Computed values

crystal; symmetry; system; method; volume per atom [A^3/atom]; measured
Ta2O5; Cm; +0.8% uniaxial strain along [001]; GGA-PBE; 13.2; unstrained Ta2O5 (Pmmm): volume 12.73 Å³/atom (diffraction)